At the PBEsol level, CoFeB2 (space group P2_1/m) (-3% (100) biaxial strain, out-of-plane dimension fixed) shows a density of states within about 0.2 eV of the Fermi level of 0.637 states/eV per atom, a spin polarisation near the Fermi level of -64.71 %, a largest spin moment on one atom of 0.901 μB, an energy relative to the unstrained cell of 33.66 meV/atom and a mean in-plane stress, positive in tension of -25.30 GPa.

According to PBEsol, SnHfO4 (space group Cmmm) (uniaxial strain ε = -2% along [010]) has a volume of 12.1 Å³ per atom.

At the rev-vdW-DF2 level, Ti2PtPdSi4 (space group Pm) (-1% uniaxial strain along [010]) shows a density of states within about 0.2 eV of the Fermi level of 0.419 states/eV per atom.

According to optB86b-vdW, ordered Si0.5Ge0.5 (space group Pm) (remark: doubtful: it includes the strain energy of another functional's geometry) has an energy of formation of 0.02 eV per atom.

At the PBEsol level, a sheet of CrFeBr6 (remark: not the ground state) shows an electron affinity of 6.13 eV.

At the PBEsol level, VNbO5 (space group Cm) (biaxially strained by -1.6% in the (001) plane) shows a lowest optical phonon at the zone centre (negative if imaginary) of 118.8 cm⁻¹, a mean electronic relative permittivity of 5.600 and a long-wavelength refractive index (mean over directions) of 2.366.

At the r2SCAN level, L10 NiPt (space group P4/mmm) shows a density of states within about 0.2 eV of the Fermi level of 0.998 states/eV per atom, a mean Fermi velocity of 4.267 10⁵ m/s, a spin polarisation near the Fermi level of -61.23 %, a shear modulus (Hill average) of 101.3 GPa, a Young's modulus (Hill average) of 265.6 GPa and an elastic constant C11 of 384.3 GPa.

Experiment gives unstrained V2LiO4 (Fd-3m) a volume of 10.00 Å³/atom (295 K, diffraction). According to CHGNet 0.3.0 (machine-learned potential), V2LiO4 (space group Fd-3m) (biaxially strained by -1.5% in the (001) plane) has a volume of 10.7 Å³ per atom.

At the SevenNet-l3i5 (machine-learned potential) level, Mg6SeSTe4 (space group P3) shows a volume of 31.1 Å³ per atom.

When AgCl (Fm-3m) is measured, the volume is 21.33 Å³/atom (diffraction). At the LDA level, silver chloride (AgCl) (space group F-43m) shows a volume of 24.1 Å³ per atom.

At the PET-OMAD-S (machine-learned potential) level, Ga5P4Sb (space group I-4m2) shows an energy of formation of -0.31 eV per atom.

According to r2SCAN, Pb3GaPO7 (space group P63mc) has a mean electron mass of 0.62 electron masses.

In the lab, MnZn3 (α) shows an ordered moment of 2.5 μB (for Mn, neutron diffraction). At the PBEsol level, MnZn3 (space group Pm-3m) (remark: not the ground state) shows a density of states within about 0.2 eV of the Fermi level of 0.560 states/eV per atom, a mean Fermi velocity of 4.653 10⁵ m/s, a spin polarisation near the Fermi level of -12.58 % and a largest spin moment on one atom of 2.551 μB.

Experimentally, Pb (P63/mmc) has a volume of 29.31 Å³/atom (diffraction). According to LDA, hexagonal close-packed lead has a volume of 28.8 Å³ per atom.

According to AM05, VNi2Sb (space group Fm-3m) has a density of states within about 0.2 eV of the Fermi level of 1.048 states/eV per atom, a mean Fermi velocity of 1.997 10⁵ m/s, a spin polarisation near the Fermi level of 59.86 % and a largest spin moment on one atom of 1.351 μB.

According to CHGNet 0.3.0 (machine-learned potential), CoNi2Si6 (space group I4/mmm) (at 6 GPa) has a volume of 12.6 Å³ per atom.

According to PBE, MgSnCdO3 (space group Pmm2) has a calculated band gap of 0.60 eV.

In the lab, ZnO (P63mc) shows an electronic permittivity of 3.7 (optical frequencies). At the PBE level, ZnO (space group P42/mnm) (remark: doubtful) shows a mean electronic relative permittivity of 5.167.

When YTaO4 (C2/c) at ambient pressure is measured, the band gap is 5.0 eV (transmittance). According to HSEsol, yttrium tantalate (YTaO4) (space group P-4m2) (at a pressure of 6 GPa) has a calculated smallest direct gap of 4.315 eV.

At the LDA level, Al3P2As (space group P3m1) shows a mean electron mass of 0.31 electron masses.

At the MACE-MPA-0 (machine-learned potential) level, HfBaO2S (space group P4/mmm) (remark: without LO-TO splitting) shows a top optical phonon of 358 cm⁻¹.

According to PET-MAD-S 1.6 (machine-learned potential), SnSrSe2 (space group Imma) has a shear modulus (Hill average) of 28.48 GPa, a Young's modulus (Hill average) of 71.21 GPa, a highest zone-centre vibration of the computed cell of 167.9 cm⁻¹, an energy relative to the R-3m order of -23.38 meV/atom, a Poisson's ratio (Hill average) of 0.250 and a longitudinal speed of sound in a polycrystal of 4.066 km/s.

Measurements on Li2O (Fm-3m) find a highest zone-centre phonon of 520 cm⁻¹ (antifluorite, powder, Raman spectroscopy). According to PBEsol, antifluorite lithium oxide (remark: without LO-TO splitting) has a top optical phonon of 539 cm⁻¹.

According to PBE, GeSi3C3Sn (space group Pm) has an energy of formation of 0.33 eV per atom.

At the SevenNet-0 (machine-learned potential) level, MnNi4Ge3 (space group I4/mmm) shows a volume of 12.4 Å³ per atom.

According to PBE, MoW2O9 (space group Cmmm) (biaxially strained by +0.8% in the (100) plane) has a volume of 15.6 Å³ per atom.

Measurements on W (Im-3m) find a bulk modulus of 323.2 GPa (bcc). According to PBEsol, tungsten (W) (space group Im-3m) has a bulk modulus of 326 GPa.

According to PET-MAD-S 1.6+D3(BJ) (machine-learned potential), CdI2-type magnesium bromide (biaxially strained by -0.5% in the (0001) plane) has a lowest optical phonon at the zone centre (negative if imaginary) of 98.39 cm⁻¹.

According to PET-MAD-S 1.6 (machine-learned potential), MoLaCsO5 (space group P4/nmm) has an elastic constant C44 of 2.68 GPa and a Poisson's ratio (Hill average) of 0.361.

According to LDA, SnTiBa2O6 (space group P4/mmm) (uniaxial strain ε = +1.5% along [100]) has a mean electron mass of 0.63 electron masses.

According to WC, Mn2Ta Laves phase has a density of states within about 0.4 eV of the Fermi level of 1.408 states/eV per atom.

At the PBEsol level, WHfEuKO6 (space group F-43m) (at a pressure of 1.5 GPa) shows a largest spin moment on one atom of 6.729 μB.